DFT results

Ba4Ru4AsP3 (I4mm) by DFT-HSE06 => volume 27.6 Å³/atom
Ce2GdMn6Si6 (Fmmm) by DFT-PBEsol => volume 15.5 Å³/atom
Sc4IrRh3Pt4Zn4 (P-43m) by DFT-PBEsol => volume 14.9 Å³/atom
Bi4SeS2Te3 (Pm) by rev-vdW-DF2 => volume 30.7 Å³/atom
SrZnO2 (P3121) by DFT-PBEsol => volume 15.0 Å³/atom [experiment: SrZnO2 (Pnma): volume 13.90 Å³/atom (diffraction)]
Ga₃In₃P₂As₄ (Pm, monoclinic) by r²SCAN+D4 => volume 24.3 Å³/atom
La3Pt3InGaSn (Pm) by DFT-PBEsol => volume 22.4 Å³/atom
Ni2BrCl3 (P1) by rVV10 (remark: doubtful: it relaxed to a cell whose proportions differ from the given one's by over 8%) => volume 21.6 Å³/atom
Cu₅Sc₆Mg (Cmmm, orthorhombic) by DFT-r2SCAN => volume 17.8 Å³/atom
In₂Au₃Pd₄ (C2/m, monoclinic) by DFT-r2SCAN => volume 16.8 Å³/atom
Ga5AlP4As2 (Cm) by DFT-r2SCAN => volume 21.1 Å³/atom
L21 AlCu₂Ti by SevenNet-l3i5 (machine-learned potential) => volume 13.7 Å³/atom [experiment: volume 13.66 Å³/atom (diffraction)]
KNa2Au3P2 (R-3m) by DFT-r2SCAN => volume 23.4 Å³/atom
Zr2PtGe2 (P4/mbm) by PET-OMat-S (machine-learned potential) => volume 18.0 Å³/atom
MgS (F-43m, cubic) by SCAN => volume 22.6 Å³/atom [experiment: MgS (Fm-3m): volume 17.61 Å³/atom (diffraction)]
Heusler GaCu₂Sc by r²SCAN+SOC => volume 14.4 Å³/atom [experiment: volume 14.59 Å³/atom (diffraction)]
Hf3TaFe4 (P4/mmm) by PET-OMat-S (machine-learned potential) => volume 15.1 Å³/atom
BiAlPt₂Zr₂ (I-42d, tetragonal) by PET-MAD-S 1.6 (machine-learned potential) => volume 21.5 Å³/atom
Ga₃VNb₄ (I4/mcm, tetragonal) by DFT-PBEsol => volume 15.8 Å³/atom
Ba2CaB2Se6 (C2/m) by PET-OMAD-S (machine-learned potential) => volume 26.5 Å³/atom
CdBa (Pmma, orthorhombic) by DFT-PBEsol => volume 35.7 Å³/atom
Ba2ZnIn (I4/mmm) by DFT-PBEsol => volume 34.4 Å³/atom
SnZrBr6 (R-3) by DFT-r2SCAN => volume 32.8 Å³/atom
Sn₃NiRu₂Sc₃ (P-62m, hexagonal) by PET-OMat-S (machine-learned potential) => volume 18.5 Å³/atom
HfZrN2 (P321) by DFT-r2SCAN => volume 12.9 Å³/atom
AgScGe (P-62m, hexagonal) by DFT-PBEsol => volume 17.9 Å³/atom
Sc2ZrIn (I-4m2) by MACE-MPA-0 (machine-learned potential) => volume 22.8 Å³/atom
Ir₂Ba₂SO₃ (Pm, monoclinic) by MACE-MPA-0 (machine-learned potential) => volume 19.4 Å³/atom
CsVCl6 (C2/m) by DFT-PBEsol => volume 29.0 Å³/atom
Rh₇Nb₃ (C2/m, monoclinic) by r²SCAN+D3(BJ)-ATM => volume 14.7 Å³/atom
Ag₂N₂C₂SO (Pm, monoclinic) by rev-vdW-DF2 => volume 17.2 Å³/atom
InAu₄Ag (C2, monoclinic) by DFT-PBEsol => volume 17.5 Å³/atom